DFT results

crystal  space group  functional  cell volume per atom [Å³ per atom]  experiment
C3Nb4O2  R-3m  r²SCAN  11.7  -
O8Pt3Sn  P2/m  HSE  11.0  -
lithium titanyl arsenate  C2/c  HSE06+D3  10.9  -
Cu4Ge4LiMg4  Pmm2  r2SCAN+rVV10  15.8  -
bcc molybdenum  -  r²SCAN  15.7  volume 15.57 Å³/atom (diffraction)
Al2Lu3O9Sm  P2_1/c  r²SCAN  13.3  -
Nb5Zr  P-3m1  r2SCAN+rVV10  18.6  -
mercury titanate  R-3  HSE  12.3  -
S2TeY2  P-3m1  r²SCAN  26.6  -
CdBe2Te3  Cc  r2SCAN+rVV10  25.9  -
RaPrCuS3  Pnma  r2SCAN+rVV10  26.3  -
BaMgP2Zn  P3m1  r2SCANh  23.6  -
Mg4V2O9  P-3c1  r²SCAN  9.9  -
Au2SnTb2  P4/mbm  r²SCAN  23.5  -
NaAlSi6O(CN2)4N6  P1  PBE0  13.5  -
InNO4  R-3  r2SCAN+rVV10  11.9  -
CoGa2Mn  Pnma  r²SCAN  14.3  CoGa2Mn (Fm-3m): volume 12.47 Å³/atom (diffraction)
Al2Ca  P6/mmm  r2SCAN+rVV10  22.5  Al2Ca (Fd-3m): volume 21.49 Å³/atom (diffraction)
PSSi  Pnma  r²SCAN  25.9  -
PbPdTi  F-43m  r²SCAN  20.5  -
HfO6Pt2  P-31m  r2SCAN+U  11.4  -
KLuMg6S4Se4  P-3m1  r²SCAN  24.8  -
vaterite-type terbium orthoborate  C2/c  r²SCAN  11.0  -
AgLuMg2S4  Cmmm  r²SCAN  19.4  -
PbTl  P6_3/mmc  r²SCAN  30.6  -
Mn3S6Sb2  Cmc2_1  r2SCAN+rVV10  20.6  -
Cu2Sn2Th  P4/nmm  r2SCAN+rVV10  20.5  -
CoGaMo  F-43m  r2SCAN+rVV10  14.4  -
TaPd4  I4/m  GGA-PBEsol  14.9  -
Al2Te5Zn4  I4_1/amd  r2SCAN+rVV10  28.5  -
MgPb3S2Se2  I4/mmm  r2SCAN+rVV10  25.7  -
K3PSr2  P4/nmm  r²SCAN  52.1  -